Calculated properties

Within rev-vdW-DF2, ordered Sn0.5Ge0.5O (No. 129) (+3% axial strain along [110] at fixed cross-section) (remark: without LO-TO splitting) is found to have a highest phonon wavenumber at q = 0 (without LO–TO splitting) of 508 cm⁻¹.
GeSSe (P3m1) (on the lattice of SnSSe) was studied in PBE+D3(BJ) (remark: without LO-TO splitting), where its highest phonon wavenumber at q = 0 (without LO–TO splitting) equals 308 cm⁻¹.
Within SevenNet-l3i5 (machine-learned potential), CrNb2Ta2N5 (No. 12) (remark: without LO-TO splitting) is found to have a highest phonon wavenumber at q = 0 (without LO–TO splitting) of 522 cm⁻¹.
Within PET-MAD-S 1.6 (machine-learned potential), PbSn2Si (No. 115) (remark: without LO-TO splitting) is found to have a highest phonon wavenumber at q = 0 (without LO–TO splitting) of 307 cm⁻¹.
MoTiS4 (No. 187) was studied in GFN1-xTB (tight binding) (remark: doubtful: it relaxed to a cell whose proportions differ from the given one's by over 8%; without LO-TO splitting), where its highest phonon wavenumber at q = 0 (without LO–TO splitting) equals 394 cm⁻¹.
Within PBEsol, GaLaGe (No. 109) (remark: without LO-TO splitting) is found to have a highest phonon wavenumber at q = 0 (without LO–TO splitting) of 260 cm⁻¹.
As measured, PbF2 (Fm-3m) has a highest zone-centre phonon of 257 cm⁻¹ (300 K, Raman scattering). Within PET-OMat-S (machine-learned potential), cubic lead difluoride (remark: without LO-TO splitting) is found to have a highest phonon wavenumber at q = 0 (without LO–TO splitting) of 237 cm⁻¹.
NbHfN2 (No. 59) was studied in MACE-MPA-0 (machine-learned potential) (remark: without LO-TO splitting), where its highest phonon wavenumber at q = 0 (without LO–TO splitting) equals 612 cm⁻¹.
Within r²SCAN, Ga4Sb3N (No. 215) (remark: without LO-TO splitting) is found to have a highest phonon wavenumber at q = 0 (without LO–TO splitting) of 412 cm⁻¹.
Experimentally, TiO2 (P42/mnm) has a highest zone-centre phonon of 24.78 THz (rutile, B2g mode, Raman scattering). Within LDA, rutile TiO2 (P42/mnm) (remark: without LO-TO splitting) is found to have a highest phonon wavenumber at q = 0 (without LO–TO splitting) of 816 cm⁻¹.
Experimentally, Si (P63/mmc) has a highest zone-centre phonon of 516 cm⁻¹ (4-layer polytype, powder, Raman at room temperature). hexagonal diamond elemental silicon (No. 194) was studied in PW91 (remark: without LO-TO splitting), where its highest phonon wavenumber at q = 0 (without LO–TO splitting) equals 497 cm⁻¹.
TiZrBa2O6 (No. 99) ((001) in-plane biaxial strain of +3%, no out-of-plane cell relaxation) was studied in PBEsol (remark: without LO-TO splitting), where its highest phonon wavenumber at q = 0 (without LO–TO splitting) equals 663 cm⁻¹.
Na2SeO (No. 157) was studied in MACE-MPA-0 (machine-learned potential) (remark: without LO-TO splitting), where its highest phonon wavenumber at q = 0 (without LO–TO splitting) equals 508 cm⁻¹.
Within PET-OMat-S+D3(BJ) (machine-learned potential), Mo4SSe4Te3 (No. 156) (+3% biaxial strain parallel to (0001)) (remark: without LO-TO splitting) is found to have a highest phonon wavenumber at q = 0 (without LO–TO splitting) of 394 cm⁻¹.
MnPt2Co2Fe5 (No. 123) was studied in PET-OMat-S (machine-learned potential) (remark: without LO-TO splitting), where its highest phonon wavenumber at q = 0 (without LO–TO splitting) equals 263 cm⁻¹.
Within r²SCAN, W2Mo (Fmmm) (remark: without LO-TO splitting) is found to have a highest phonon wavenumber at q = 0 (without LO–TO splitting) of 231 cm⁻¹.
AlBN2 (No. 115) (+2% biaxial strain parallel to (110)) was studied in PBEsol (remark: without LO-TO splitting), where its highest phonon wavenumber at q = 0 (without LO–TO splitting) equals 923 cm⁻¹.
Within PBE, GaCd3C (No. 221) (remark: without LO-TO splitting) is found to have a highest phonon wavenumber at q = 0 (without LO–TO splitting) of 378 cm⁻¹.
InBPAs (No. 25) was studied in PBEsol (remark: without LO-TO splitting), where its highest phonon wavenumber at q = 0 (without LO–TO splitting) equals 602 cm⁻¹.
AuIn8Sb (C222) was studied in PBEsol (remark: without LO-TO splitting), where its highest phonon wavenumber at q = 0 (without LO–TO splitting) equals 148 cm⁻¹.
MgSiNSb (P3m1) (-1% uniaxial strain along [0001]) was studied in SevenNet-0+D3(BJ) (machine-learned potential) (remark: doubtful: it relaxed to a cell whose proportions differ from the given one's by over 8%; without LO-TO splitting), where its highest phonon wavenumber at q = 0 (without LO–TO splitting) equals 838 cm⁻¹.
Within MACE-MPA-0 (machine-learned potential), HgTiPt2 (Fm-3m) (remark: without LO-TO splitting) is found to have a highest phonon wavenumber at q = 0 (without LO–TO splitting) of 135 cm⁻¹.
Experimentally, unstrained ZrSiO4 (I41/a) has a highest zone-centre phonon of 887 cm⁻¹ (298 K, Raman). zirconium orthosilicate (ZrSiO4) (No. 88) (using the ZrGeO4 cell parameters) was studied in PBEsol (remark: without LO-TO splitting), where its highest phonon wavenumber at q = 0 (without LO–TO splitting) equals 799 cm⁻¹.
Ag2YInSe4 (I-4) was studied in LDA (remark: without LO-TO splitting), where its highest phonon wavenumber at q = 0 (without LO–TO splitting) equals 224 cm⁻¹.
Within r²SCAN, Al6PAs2Sb3 (No. 156) (remark: without LO-TO splitting) is found to have a highest phonon wavenumber at q = 0 (without LO–TO splitting) of 431 cm⁻¹.
GaCuSTe (No. 160) was studied in PBEsol+D3(BJ) (remark: without LO-TO splitting), where its highest phonon wavenumber at q = 0 (without LO–TO splitting) equals 395 cm⁻¹.
A two-dimensional crystal of ordered W0.5Mo0.5S2 (in-plane uniaxial ε = +3%, ⊥ shortest lattice translation, other dimensions kept constant) was studied in Stillinger-Weber (force field) (remark: without LO-TO splitting), where its highest phonon wavenumber at q = 0 (without LO–TO splitting) equals 498 cm⁻¹.
In experiments on NiSi (Pnma), the highest zone-centre phonon is 398 cm⁻¹ (film, Raman scattering at room temperature). B20 NiSi (P213) was studied in PET-OMAD-S (machine-learned potential) (remark: without LO-TO splitting), where its highest phonon wavenumber at q = 0 (without LO–TO splitting) equals 380 cm⁻¹.
AlGaCu2O4 (No. 164) (+3% biaxial strain parallel to (0001)) was studied in PBE (remark: without LO-TO splitting), where its highest phonon wavenumber at q = 0 (without LO–TO splitting) equals 732 cm⁻¹.
A two-dimensional crystal of stannous oxide (SnO) (biaxial in-plane strain ε = +4%) was studied in PBEsol (remark: without LO-TO splitting), where its highest phonon wavenumber at q = 0 (without LO–TO splitting) equals 484 cm⁻¹.
ordered CdSe0.4Te0.6 (No. 119) was studied in PBEsol (remark: without LO-TO splitting), where its highest phonon wavenumber at q = 0 (without LO–TO splitting) equals 179 cm⁻¹.
CSi3 (R3m) was studied in CHGNet 0.3.0 (machine-learned potential) (remark: without LO-TO splitting), where its highest phonon wavenumber at q = 0 (without LO–TO splitting) equals 679 cm⁻¹.